Co2Al [P-3m1]
functional: PET-OMat-S (machine-learned potential)
volume: 11.5 Å³/atom

Ta2Mo2AsP3 [Cm]
functional: DFT (PBEsol)
volume: 15.2 Å³/atom

GeBi2Se2Te2 [R3m]
functional: vdW-DF-C09
volume: 29.8 Å³/atom

trigonal Te [P3121]
functional: PBE+D3(BJ)
volume: 31.9 Å³/atom
experiment: volume = 33.77 Å³/atom (diffraction)

zirconium mononitride (ZrN) [P63/mmc]
functional: DFT (PBEsol)
volume: 11.8 Å³/atom
experiment: ZrN (Fm-3m): volume = 11.99 Å³/atom (diffraction)

YSc3In2N6 [Pmm2]
functional: DFT (PBEsol)
volume: 12.2 Å³/atom

TaNbC2 [R-3m]
functional: DFT (PBEsol)
volume: 11.0 Å³/atom

face-centered cubic cobalt
functional: DFT (PBE)
volume: 10.9 Å³/atom
experiment: volume = 11.13 Å³/atom (291 K, diffraction)

AlInGa4N6 [Cm]
functional: DFT (PBE)
volume: 12.2 Å³/atom

Ta2NbC3 [R32]
functional: PET-MAD-S 1.6 (machine-learned potential)
volume: 11.6 Å³/atom

WMoS2Se2 [Pm]
functional: rev-vdW-DF2
volume: 19.6 Å³/atom

TiAsI [P3m1]
functional: rev-vdW-DF2
volume: 25.2 Å³/atom

Hf4AuCu [C2/m]
functional: DFT (PBE)
volume: 19.7 Å³/atom

ZnGePAs [R3m]
functional: DFT (PBE)
volume: 22.3 Å³/atom

Pt2GeSi [Pmma]
functional: PET-OMAD-S (machine-learned potential)
volume: 15.1 Å³/atom

AuInSn [Amm2]
functional: DFT (PBEsol)
volume: 24.0 Å³/atom

zinc blende SiGe
functional: DFT (PBE)
volume: 22.1 Å³/atom

TaWTi6C8 [P2/m]
functional: rev-vdW-DF2
volume: 10.3 Å³/atom

TiWGe2Si2 [F222]
functional: r²SCAN+D3(BJ)-ATM
volume: 14.4 Å³/atom

Hf2ZrMoC4 [C2/m]
functional: PET-OMat-S (machine-learned potential)
volume: 12.0 Å³/atom

InGaAsSb [P3m1]
functional: DFT (PBE)
volume: 30.0 Å³/atom

SrHfZn4Sb4 [P2/m]
functional: MACE-MPA-0 (machine-learned potential)
remark: doubtful: it relaxed to a cell whose proportions differ from the given one's by over 8%
volume: 24.5 Å³/atom

InGa2Al3P2N4 [Cm]
functional: SCAN
volume: 14.4 Å³/atom

Fe2SSe [P4mm]
functional: rev-vdW-DF2
volume: 17.0 Å³/atom

TeSe [C2]
functional: DFT (PBE)
volume: 31.6 Å³/atom

ZrScAg6 [P-6m2]
functional: DFT (r2SCAN)
volume: 18.5 Å³/atom

magnesium germanium nitride (MgGeN2) [P3m1]
functional: DFT (PBE)
volume: 12.3 Å³/atom

Mg2Si [Fm-3m]
functional: DFT (PBEsol)
volume: 21.1 Å³/atom
experiment: volume = 21.34 Å³/atom (diffraction)

Ga2AlP2As [P3m1]
functional: DFT (PBE)
volume: 21.8 Å³/atom

InGa2Al3N6 [Cm]
functional: DFT (PBE)
volume: 11.9 Å³/atom

Cd2SeS [Cm]
functional: PET-OMAD-S (machine-learned potential)
volume: 26.4 Å³/atom

AlIn3Ga4As8 [P3m1]
functional: DFT (PBE)
volume: 25.8 Å³/atom